DFT results

Formula  Space group  System  Functional  Remark  Result  observed
sodium bismuth titanate  C2/m, No. 12  biaxially strained by +1% in the (100) plane  DFT-r2SCAN  -  unit-cell edge length a 10.71 Å; unit-cell parameter b 5.478 Å; c-axis lattice parameter 5.681 Å; ρ 4.551 g cm⁻³; average nearest-neighbor distance 1.945 Å; smallest first-neighbour distance of bismuth 2.315 Å  unstrained Na0.5Bi0.5TiO3 (alloy, rhombohedral perovskite, R3c): density 6.01 g/cm³ (ceramic, X-ray density, powder XRD Rietveld)
SrCd  R-3m  -  MACE-MPA-0 (machine-learned potential)  -  volume 39 Å³/atom  SrCd (Pm-3m): volume 32.07 Å³/atom (diffraction)
Al4CuRu  P4/mmm, No. 123  biaxially strained by +1.5% in the (110) plane  DFT-PBEsol  -  DOS near EF (about ±0.2 eV) 0.360 states/eV per atom; E(ε) − E(0) 4.435 meV atom⁻¹; avg. in-plane stress (+ = tension) 2.986 GPa  -
MoWS4  P-6m2, No. 187  biaxially strained by +2.25% in the (0001) plane  GFN1-xTB (tight binding)  doubtful: it relaxed to a cell whose proportions differ from the given one's by over 8%  calculated direct band gap 0.891 eV  unstrained Mo0.5W0.5S2 (alloy, P63/mmc): smallest direct gap 1.86 eV (300 K, A exciton transition energy, exciton binding not added)
Ta3Se8  R-3, No. 148  -  DFT-PBEsol  -  heat of formation -0.4 eV per atom  -
Sr2MnCoO6  Fm-3m  -0.8% uniaxial strain along [110]  SevenNet-l3i5 (machine-learned potential)  -  E(ε) − E(0) -7.131 meV atom⁻¹; applied uniaxial stress (σ > 0 for tension) 2.555 GPa  -
TlAg3Se2  C2/m  -2.4% biaxial strain in the (001) plane, other dimensions held  LAK  doubtful  direction-averaged hole mass mh (harmonic mean) 0.422 m_0  -
europium iron arsenide  I4/mmm, No. 139  -  DFT-PBEsol  -  heat of formation -0.7 eV per atom  -
HgCdSTe  P3m1, No. 156  +1% strain applied along the [0001] axis  Stillinger-Weber (force field)  -  softest optical mode frequency at q = 0 (negative if unstable) 55.66 cm-1  -
GaK3Se3  P21/c, No. 14  biaxially strained by -3% in the (010) plane  DFT-PBE  -  volume 32 Å³/atom  -
Ni3Sn-type CdMg3  -  -  DFT-PBE  -  volume 22 Å³/atom  -
AlIn4As5  R3m, No. 160  -  DFT (LDA)  -  heat of formation -0.3 eV per atom  -
MnCrK2F8  P21/c, No. 14  -  PBE+U  -  unit-cell edge length a 6.036 Å; unit-cell parameter b 7.709 Å; c-axis lattice parameter 7.715 Å; interaxial angle β in the conventional cell 91.00 °  -
SnZnMgGeO6  R3, No. 146  external pressure of 6 GPa  DFT-PBEsol  -  direction-averaged hole mass mh (harmonic mean) 2.071 m_0  -
Al3InO6  R3, No. 146  -  DFT-PBEsol  -  calculated energy band gap 3.6 eV  -
Ge5Si  Imm2, No. 44  biaxially strained by +1.5% in the (001) plane  GFN1-xTB (tight binding)  -  E(ε) − E(0) 3.537 meV atom⁻¹; avg. in-plane stress (+ = tension) 1.552 GPa  -
Al11NiTa4  C222, No. 21  biaxially strained by +1% in the (001) plane  DFT-PBE  -  DOS near EF (about ±0.4 eV) 0.373 states/eV per atom  -
Bi2Ag3PS6  P-3m1, No. 164  -  DFT-PBE  -  heat of formation -0.1 eV per atom  -
ZrZn4Sb2As2  P4/mmm, No. 123  biaxially strained by +1.5% in the (001) plane  DFT-r2SCAN  -  DOS near EF (about ±0.2 eV) 0.269 states/eV per atom; avg. in-plane stress (+ = tension) 1.517 GPa  -
Ga4P3N  P-43m, No. 215  -  DFT-PBE  -  theoretical Vickers hardness (Hv, empirical model) 8.522 GPa; polycrystalline longitudinal sound velocity 6.132 km/s; aggregate shear-wave velocity VS 3.591 km/s; Debye temperature from elastic constants 449.8 K  -
TiSiC2  P3m1  +2% biaxial strain in the (0001) plane  DFT-PBEsol  without LO-TO splitting  ω_max(Γ) 786 cm-1  -
Zn3Mg5Se6Te2  P1, No. 1  P1 ordering, 50% unlike pairs  PBE0@PBE  -  calculated energy band gap 3.2 eV  -
AlInCu2O4  C2/m, No. 12  -0.5% strain applied along the [100] axis  DFT-PBE  -  volume 12 Å³/atom  -
monoclinic zirconia  P21/c, No. 14  -  GW (G0W0@PBE)  -  calculated direct band gap 5.166 eV  smallest direct gap 5.3 eV (monoclinic, electron energy loss spectroscopy)
MoNb6N7  R-3m  -  DFT-PBEsol  -  volume 10 Å³/atom  -
Al2GaP3  P3m1, No. 156  -  DFT-r2SCAN  -  softest optical mode frequency at q = 0 (negative if unstable) 87.48 cm-1; average high-frequency dielectric constant 7.977  -
HgGa  P213, No. 198  -1% strain applied along the [001] axis  DFT-PBE  -  ρ 9.643 g cm⁻³; average nearest-neighbor distance 2.962 Å; smallest first-neighbour distance of gallium 2.962 Å; longest center-to-vertex distance in the Ga coordination polyhedron 3.559 Å; avg. transverse strain εT 0.545 %  -
In2AlScO6  R3, No. 146  biaxially strained by +1.2% in the (10-10) plane  PET-OMAD-S (machine-learned potential)  -  volume 11 Å³/atom  -
2H-copper indium oxide  -  -  DFT-PBEsol  -  volume 14 Å³/atom  CuInO2 (R-3m): volume 13.60 Å³/atom (diffraction)
cesium strontium bromide  P1, No. 1  external pressure of 2 GPa  DFT (LDA)  doubtful  direction-averaged hole mass mh (harmonic mean) 1.287 m_0  -
SnGe  I-4m2  -  LAK  -  heat of formation 0.4 eV per atom  -
Zn2SeTe  P-6m2, No. 187  -  rSCAN  -  DOS near EF (about ±0.2 eV) 0.189 states/eV per atom; average electron speed at the Fermi level 4.844 10⁵ m/s  -